| compound | space group | method | result | expt. |
|---|---|---|---|---|
| Sc₅Ni₂Sb | I4/mcm, #140 | r2SCAN | net magnetic moment 0.05 μB per atom | - |
| platinum manganese | P4/mmm, #123 | r2SCAN | unscreened plasma energy of free electrons 2.63 eV; lowest plasmon 21.71 eV; interband onset 0.43 eV; sunlight absorbed by an opaque piece 39 %; daylight through a 10 nm film 9 %; width of hyperbolic range 0.00 eV | - |
| Ba₁₂SrAu₅ | Immm, #71 | r2SCAN | formation energy -0.44 eV per atom | - |
| BaPd | Cmcm, #63 | r2SCAN | resistivity times mean free path along worst axis 140 ×10⁻¹⁶ Ω m² | - |
| La₆BiAs₅ | C2/m, #12 | r²SCAN+rVV10 | mean Bader basin volume (La) 23.4 Å³; mean Bader basin volume (Bi) 43.2 Å³; mean Bader basin volume (As) 36.6 Å³ | - |
| ScPd₂AuZn₂ | P3̄m1, #164 | r2SCAN | mean Bader charge (Sc) 1.66 e; mean Bader charge (Pd) -0.76 e; mean Bader charge (Au) -0.90 e; mean Bader charge (Zn) 0.38 e | - |
| Th₂RuB₁₀ | Pbam, #55 | r2SCAN | mean Bader charge (Th) 2.07 e; mean Bader charge (Ru) -0.33 e; mean Bader charge (B) -0.38 e | - |
| Sr2CuF7 | C2/c | r2SCAN | electron density of states mass 7.6 m_e; effective density of conduction states at 300 K 5.2e+20 per cm³; distance to the next conduction band 0.01 eV; hole mass 39 m_e; hole density of states mass 24 m_e; effective density of valence states at 300 K 3e+21 per cm³ | - |
| KCuPaSe₃ | Cmcm, #63 | r²SCAN+rVV10 | hole mass (along a) 29 m_e | - |
| K₃ClF₂ | Immm, #71 | r²SCAN+rVV10 | mean Bader charge (K) 0.86 e; mean Bader charge (Cl) -0.85 e; mean Bader charge (F) -0.87 e | - |
| La₂RuIr₃Si₄ | P4̄m2, #115 | r2SCAN | interband ε2 (0.5 eV) 24; interband ε2 (0.75 eV) 23; interband ε2 (1 eV) 22; interband ε2 (1.25 eV) 16; interband ε2 (1.5 eV) 14; interband ε2 (2 eV) 13 | - |
| Cr₂Ti₄O₁₁ | P1̄, #2 | r²SCAN+U | nearest neighbours (Ti–O) 1.87 Å; nearest neighbours (Cr–O) 1.93 Å | - |
| Ca₂MnIrO₆ | C2/m, #12 | r²SCAN+U | states at the Fermi level per eV per atom of its element (Ca 3d) 0.017; states at the Fermi level per eV per atom of its element (Mn 3d) 0.044; states at the Fermi level per eV per atom of its element (Ir 5d) 0.70; states at the Fermi level per eV per atom of its element (O 2p) 0.081 | - |
| Ge₁₃Si₁₆P₃ | P1, #1 | r2SCAN | electrons per atom (filled shells, Ge 4s) 1.3; band centre from the Fermi level (filled shells, Ge 4s) -10.22 eV; electrons per atom (filled shells, Ge 4p) 2.7; band centre from the Fermi level (filled shells, Ge 4p) -4.76 eV; electrons per atom (filled shells, Si 3p) 2.7; band centre from the Fermi level (filled shells, Si 3p) -4.99 eV | - |
| ScMoAl | Imma, #74 | r2SCAN | absorption of a small sphere in water (400 to 700 nm) 16 μm²/μm³; absorption of a small sphere in water (700 to 1350 nm) 5.0 μm²/μm³ | - |
| CoPt₃ | Pmm2, #25 | r2SCAN | site moments (Co) 2.31 μB | CoPt3 (Pm-3m): ordered moment = 1.64 μB (for Co, polarized neutron diffraction) |
| CsRbSnTeS₂ | C2/m, #12 | r²SCAN+rVV10 shifted to the HSE06 gap | calculated onset above band gap 0.27 eV; onset of direct absorption at 10 per μm 3.42 eV; direct absorption at 589 nm 0.00 per μm; efficiency of an ideal solar cell 0.5 μm thick by direct absorption 6.1 % | - |
| TiRuRhGa | F4̄3m, #216 | r2SCAN | electrons per atom (filled shells, Ti 3d) 2.7; band centre from the Fermi level (filled shells, Ti 3d) -3.07 eV; electrons per atom (filled shells, Ru 4d) 7.5; band centre from the Fermi level (filled shells, Ru 4d) -2.89 eV; electrons per atom (filled shells, Rh 4d) 8.3; band centre from the Fermi level (filled shells, Rh 4d) -3.64 eV | - |
| Fr₂CaZn₃F₁₂ | R3̄m, #166 | r2SCAN | electrons per atom (filled shells, Zn 3d) 9.7; band centre from the Fermi level (filled shells, Zn 3d) -4.29 eV; electrons per atom (filled shells, F 2p) 5.7; band centre from the Fermi level (filled shells, F 2p) -2.17 eV | - |
| La₂Pd₆As | C2/m, #12 | r2SCAN | unscreened plasma energy of free electrons 2.87 eV; least unscreened plasma energy over polarisations 2.60 eV; lowest plasmon 10.59 eV; sunlight absorbed by an opaque piece 47 %; daylight through a 10 nm film 29 %; width of hyperbolic range 0.00 eV | - |
| C8H9NOS | P-1 | HSE06 | calculated band gap 4.47 eV | - |
| Na₃Mg₂TaO₆ | C2/m, #12 | r2SCAN | electron density of states mass 3.1 m_e; effective density of conduction states at 300 K 1.4e+20 per cm³; distance to the next conduction band 0.18 eV; hole mass 2.6 m_e; hole density of states mass 4.9 m_e; effective density of valence states at 300 K 2.8e+20 per cm³ | - |
| La₂Pt₃As | Fmmm, #69 | r2SCAN | states at Fermi level with spin-orbit coupling 0.25 per eV per atom | - |
| YMg₈Zn₄ | I4/mmm, #139 | r2SCAN | mean Bader charge (Y) 1.31 e; mean Bader charge (Mg) 1.21 e; mean Bader charge (Zn) -2.54 e | - |
| La₃ZnN | Pnma, #62 | r²SCAN+rVV10 | unscreened plasma energy of free electrons 1.61 eV; least unscreened plasma energy over polarisations 1.48 eV; lowest plasmon 11.48 eV; plasmonic quality −ε1/ε2 at 633 nm 0.12; sunlight absorbed by an opaque piece 44 %; daylight through a 10 nm film 27 % | - |
| Na₂NdDyS₄ | P2/m, #10 | r²SCAN shifted to the HSE06 gap | refractive index at long wavelengths 2.23; electronic permittivity 4.98; refractive index at 589 nm 2.35; birefringence at long wavelengths 0.123; birefringence at 589 nm 0.154; Abbe number 14 | - |
| RbNpO2(CO3) | Pmn21 | r²SCAN+U | electrons per atom (filled shells, Rb 4p) 6.0; band centre from the valence band top (filled shells, Rb 4p) -10.14 eV; electrons per atom (filled shells, Np 6d) 1.5; band centre from the valence band top (filled shells, Np 6d) -4.29 eV; electrons per atom (filled shells, Np 5f) 3.9; band centre from the valence band top (filled shells, Np 5f) -1.22 eV | - |
| Ti2GaSi | P21/m | r2SCAN | nearest neighbours (Ga–Si) 2.45 Å; nearest neighbours (Ti–Si) 2.58 Å | - |
| PdAu₃Zn | P1̄, #2 | r2SCAN | nearest neighbours (Pd–Zn) 2.66 Å; nearest neighbours (Au–Zn) 2.68 Å | - |
| RbNaTl₂Br₄ | P2/m, #10 | r²SCAN+rVV10 | distance to the next valence band 0.51 eV | - |
| PbAl₂S₄ | Cccm, #66 | r²SCAN shifted to the HSE06 gap with spin–orbit coupling | refractive index at 589 nm (along a) 2.54; refractive index at 589 nm (along b) 2.72; refractive index at 589 nm (along c) 2.68 | - |
| Fr2MnS2 | Ibam | r2SCAN | mean field temperature 608 K; Curie Weiss temperature -632 K; magnon bandwidth 64 meV; fastest magnon speed 31 km/s | - |